Calculated properties

Within r2SCAN+rVV10, Hg$_{2}$SiSe$_{4}$ (I-4, tetragonal) is found to have a mean electron mass of 0.15 electron masses.
Within at 0 K, PBEsol, BaNH (I4mm) is found to have a largest clamped Pockels coefficient r of 11.54 pm/V, a largest clamped n³r of 130.0 pm/V and a largest clamped n³r over the permittivity along the field of 7.83 pm/V.
metaboric acid (Pna2$_{1}$, orthorhombic) was studied in r²SCAN, where its calculated band gap equals 7.7 eV.
Within GGA-PBEsol, Ca$_{2}$HgGa (Fm-3m, cubic) is found to have a logarithmic mean energy of the phonons that couple of 7.8 meV, a London penetration depth without defects of 40 nm, a coherence length without defects of 1905 nm and a product of λ and the phonons' mean square energy of 63 meV².
Within r²SCAN, CaGaAlO$_{4}$ (P1, triclinic) is found to have a mean electron mass of 0.43 electron masses.
NaTl2PO4 (P21/m) was studied in HSE, where its calculated least direct gap equals 4.19 eV.
Within r²SCAN, KLiCa2(PO4)2 (P-3) is found to have an electronic permittivity of 2.73, a lowest optical vibration of 112 cm⁻¹, a highest vibration at Γ, with the longitudinal shift of 1227 cm⁻¹ and a polar coupling factor 1/ε∞ − 1/ε0 of 0.260.
CaBiO2Br (Cmcm) was studied in an optimally tuned hybrid (PBE-based, with a spin-orbit correction), where its calculated excess of the least direct gap over the band gap, by the optimally tuned hybrid equals 0.22 eV.
Within r²SCAN, RhOF (Pmn2$_{1}$, orthorhombic) is found to have a change of the mean refractive index with pressure of -20.47 10⁻³ per GPa, a largest stress-optic coefficient of 49.9 per TPa, a largest acousto-optic figure of merit for longitudinal sound of 217.91 10⁻¹⁵ s³/kg and a largest Brillouin figure n⁷p²/ρv of 4344.2 10⁻⁹ m² s/kg.
Within r²SCAN, RbNaMg$_{2}$F$_{6}$ (Pmm2, orthorhombic) is found to have a net moment of 0.0 μB per atom.
YRu$_{2}$As$_{2}$ (I4/mmm, tetragonal) (wavelength: 633, thickness: 10) was studied in GGA-PBEsol, where its mean absorption of a small sphere in water from 400 to 700 nm equals 14.7 μm² per μm³, its mean absorption of a small sphere in water from 700 to 1350 nm equals 5.7 μm² per μm³ and its mean ε2 of the transitions between bands from 800 to 2500 nm equals 23.7.
strontium metaantimonate (C2/m, monoclinic) was studied in a calculation of effective masses (r2SCAN on HSE06's structure, without spin-orbit coupling), where its mean hole mass equals 3.92 mₑ, its density-of-states mass of the electrons equals 0.43 mₑ, its electron mass in the lightest direction equals 0.37 mₑ, its electron mass in the heaviest direction equals 0.55 mₑ, its electrons' distance to the next band at their edge equals 2.62 eV and its density-of-states mass of the holes equals 8.13 mₑ.
TbZrS$_{2}$ (R-3m, rhombohedral) was studied in r²SCAN, where its volume equals 19 Å³ per atom.
Within Boltzmann equation in PET-MAD, on a structure that the potential relaxed and DFT didn't, ZnGa$_{2}$HfN$_{4}$ (I-42m, tetragonal) (temperature: 300) is found to have a share of the lattice thermal conductivity that is tunnelling between modes at 300 K by the Boltzmann equation in a learned potential of 0.0 %, a share of the heat-carrying phonons' scattering that is by four-phonon collisions at 300 K by the Boltzmann equation in a learned potential of 3 %, a free path beyond which half of the heat is carried at 300 K by the Boltzmann equation in a learned potential of 177.1 nm, a lattice thermal conductivity along a at 300 K by the Boltzmann equation in a learned potential of 52.42 W/(m K), a lattice thermal conductivity along b at 300 K by the Boltzmann equation in a learned potential of 52.42 W/(m K) and a lattice thermal conductivity along c at 300 K by the Boltzmann equation in a learned potential of 48.48 W/(m K).
Within r2SCAN+rVV10, Li$_{2}$Sb (Cmcm, orthorhombic) is found to have a volume of 20 Å³ per atom. Experiment gives Li2Sb (P-62c) a volume of 19.83 Å³/atom (diffraction).
Mo$_{2}$AlSi$_{3}$ (C2, monoclinic) was studied in r²SCAN, where its calculated band gap equals 0.0 eV.
Ruddlesden–Popper Cs$_{3}$Cd$_{2}$Cl$_{7}$ was studied in r2SCAN+rVV10, where its net moment equals 0.0 μB per atom.
Within r²SCAN, silver oxide (P4$_{2}$/mnm, tetragonal) is found to have a density of 8.13 g/cm³, an energy above competing phases of 96 meV/atom and a states at Fermi level of 0.02 per eV per atom. Experiment gives Ag2O (Pn-3m) a density of 7.14 g/cm³ (298 K).
Within r2SCAN+rVV10, K3Li2Bi4 (I4/mmm) is found to have a volume of 29 Å³ per atom.
Ag$_{2}$PtBr$_{6}$ (I4/m, tetragonal) was studied in r2SCAN+rVV10, where its volume equals 27 Å³ per atom.
Within r2SCAN+rVV10, RbBr3 (P21/c) is found to have a volume of 35 Å³ per atom.
Within HSE, scandium aluminate (R-3, rhombohedral) is found to have a calculated band gap of 6.4 eV.
Mg$_{2}$Pt$_{3}$O$_{8}$ (R-3m, rhombohedral) was studied in r²SCAN, where its energy of formation equals -1.3 eV per atom.
Ti4Mo3Zn (Im-3m) was studied in r²SCAN, where its net moment equals 0.0 μB per atom.
Within r2SCAN+rVV10, Cs$_{2}$AgAlI$_{6}$ (Fm-3m, cubic) is found to have a mean electron mass of 0.16 electron masses.
Nd$_{3}$B$_{2}$N$_{4}$ (Immm, orthorhombic) was studied in GGA-PBEsol, where its mean linear thermal expansion at 300 K in the full quasi-harmonic approximation by PBEsol equals 8.1 10⁻⁶/K and its absolute value of the mean linear thermal expansion at 300 K by PBEsol equals 7.8 10⁻⁶/K.
VAuBe4 (P-3m1) was studied in r²SCAN, where its volume equals 10 Å³ per atom.
Rb4BeP2 (R-3m) was studied in r2SCAN+rVV10, at 300 K with vibrations, where its volume at 300 K with vibrations by r2SCAN equals 36.25 Å³ per atom.
Within r2SCAN+D4 with independent particles and HSE06's gap, POBr$_{9}$ (P-1, triclinic) is found to have a spread of the onset of absorption between polarisations of 0.03 eV.
Within r2SCAN+rVV10, Na2Li2Cu4S5 (R-3m) is found to have a volume of 16 Å³ per atom.
NaZrReH6 (R3m) was studied in r²SCAN, where its volume equals 9 Å³ per atom.
Within r²SCAN, rubidium hexafluorotantalate (R-3, rhombohedral) is found to have a density of 4.86 g/cm³, an energy above competing phases of -58 meV/atom and a cohesive energy of 5.27 eV/atom.